Calculated properties

Crystal, Symmetry, Case, Theory, Remark, Result, lab value
ScMn2Sn2, "I4/mmm, No. 139", -, MACE-MPA-0 (machine-learned potential), not the ground state, E_f -0.1 eV/atom, -
Ba3SnS4, "Pmm2, No. 25", -, LDA, doubtful: it includes the strain energy of another functional's geometry, E_f -1.8 eV/atom, -
Al3W3Mo2, "Cmm2, No. 35", -, HSEsol, -, volume per atom 15 A^3/atom, -
TlInF6, "R-3, No. 148", keeping the TlGaF6 lattice, RS-DDH, -, calculated E_g^dir 6.525 eV, -
ZrVN2, "P3m1, No. 156", "ε_biax = +2% in the (0001) plane, all other strains zero", LDA, -, density of states within about 0.4 eV of the Fermi energy 0.639 states/eV per atom, -
La6HfSc2, "C2/m, No. 12", "C2/m ordering, 67% unlike pairs", HSE06, doubtful: it includes the strain energy of another functional's geometry, relative energy E_rel (reference: Immm ordering) 3.362 meV atom⁻¹, -
MgSb4, "P21/c, No. 14", -, PET-MAD-S 1.6 (machine-learned potential), -, softest optical mode frequency at q = 0 (negative if unstable) 52.03 cm⁻¹, -
In3NAs2, "P3m1, No. 156", at 2 GPa, MACE-MPA-0 (machine-learned potential), -, volume per atom 24 A^3/atom, -
Zn2MoO4, "C2/c, No. 15", [010] axis strained uniaxially by -1.2%, r2SCAN, -, lattice parameter along the a axis 7.877 Å; unit-cell parameter b 10.79 Å; lattice constant c 4.799 Å; crystal density 5.229 g/cm^3; average nearest-neighbour interatomic distance 1.864 Å; shortest Mo–neighbor distance in the first coordination shell 1.772 Å, -
LaCoGe, "P4/nmm, No. 129", "AFM, alternating (001) planes", HISS, doubtful: it includes the strain energy of another functional's geometry, total energy with respect to the ferromagnetically initialised solution -5.44 meV per Co atom, -
PtMn, "P4/mmm, No. 123", -, PBEsol, -, largest local spin magnetic moment μ_spin 3.443 Bohr magnetons; M_orb for the most magnetic atomic species 0.040 Bohr magnetons, "ordered moment 4.3 μB (for Mn, at room temperature)"
C5H4N2O2, "P21/m, No. 11", at 1 GPa, HISS, doubtful, m_h* (harmonic average over directions) 6.572 m0, -
hexagonal WSi2, -, [0001] axis strained uniaxially by -1%, PBEsol, -, optical reflectance for 589 nm light 53.80 %; RI at 589 nm 5.245; absorption index k at 589 nm 2.532; RI at 193 nm 2.351; absorption index k at 193 nm 3.655, "unstrained WSi2 (C11b, I4/mmm): refractive index 3.793 (single crystal, at 400 nm, in the basal plane, reflectivity and ellipsometry)"
LaHfSbO6, "P312, No. 149", -, r2SCAN, -, 50th-percentile optical transition energy 9.437 eV, -
In2Al2NAs3, "Amm2, No. 38", -, r2SCAN, -, volume per atom 22 A^3/atom, -
Pb4CdS3Se2, R3m, -, HSE06, -, calculated E_g^dir 0.998 eV, -